Computed values

Within r2SCAN+rVV10, monoclinic Na₂LiPaSe₄ (P2/m, no. 10) is found to have a computed Eg^dir of 1.41 eV and a computed SOC-corrected band gap of 1.19 eV.

Within r2SCAN+rVV10, monoclinic MgAu₂F₈ (C2/m, no. 12) is found to have a computed Eg^dir of 2.16 eV and a computed SOC-corrected band gap of 2.01 eV.

tetragonal Rb₃MnF₇ (P4/mbm, no. 127) was studied in DFT-HSE06, where its computed Eg^dir equals 4.16 eV.

RbCdPuTe3 (Cmcm) was studied in DFT-HSE06, where its computed Eg^dir equals 2.03 eV.

spinel magnesium cobaltite was studied in GW (G₀W₀@r2SCAN), where its computed Eg^dir equals 2.67 eV, its QP weight at the VBM equals 0.67 and its QP renormalization factor Z_CBM equals 0.69.

Within DFT-HSE06, RbNaUBr6 (P-31c) is found to have a computed Eg^dir of 3.16 eV.

hexagonal AgCuFe₂O₄ (P6̄m2, no. 187) was studied in DFT-HSE06, where its computed Eg^dir equals 1.99 eV.

Within DFT-HSE06, orthorhombic SrMn₂CrF₈ (Cmmm, no. 65) is found to have a computed Eg^dir of 3.38 eV.

When P (black phosphorus, Cmce) is measured, the band gap is 0.36 eV (powder, microwave conductivity). When P (orthorhombic layered black phosphorus, Cmce) is measured, the band gap is 0.3 eV (electrical measurements). Within DFT-HSE06, P (C2/m) is found to have a computed Eg^dir of 3.74 eV and a computed SOC-corrected band gap of 3.37 eV.

triclinic C₁₃H₂₀ClN₃O₂ (P1̄, no. 2) was studied in DFT-HSE06, where its computed Eg^dir equals 4.00 eV and its computed SOC-corrected band gap equals 3.98 eV.

Within DFT-HSE06, trigonal CsKPbCl₆ (P312, no. 149) is found to have a computed Eg^dir of 3.07 eV, a computed SOC-corrected band gap of 3.06 eV and a computed lowest direct energy gap with spin–orbit effects of 3.10 eV.

triclinic C₁₄H₂₂O₈P₂S₂ (P1̄, no. 2) was studied in DFT-HSE06, where its computed Eg^dir equals 3.97 eV and its computed SOC-corrected band gap equals 3.90 eV.

rhombohedral La₂NiTiO₆ (R3̄, no. 148) was studied in DFT-HSE06, where its computed Eg^dir equals 4.55 eV.

Within DFT-HSE06, trigonal PbBiPuO₆ (P3̄1c, no. 163) is found to have a computed Eg^dir of 2.49 eV.

monoclinic Ca₃MoO₆ (C2/m, no. 12) was studied in DFT-r2SCAN, where its computed Eg^dir equals 2.73 eV.

Experimentally, SrTaO2N (I4/mcm) has an optical gap of 2.1 eV (perovskite, powder, from absorption onset wavelength, diffuse reflectance) and an optical gap of 2.1 eV (perovskite, powder, 298 K, diffuse reflectance onset). Within GW (G₀W₀@r2SCAN), perovskite strontium tantalum oxynitride (I4/mcm, no. 140) is found to have a computed Eg^dir of 2.16 eV, a QP weight at the VBM of 0.76, a QP renormalization factor Z_CBM of 0.79, a computed SOC-corrected band gap of 2.07 eV and a computed lowest direct energy gap with spin–orbit effects of 2.07 eV.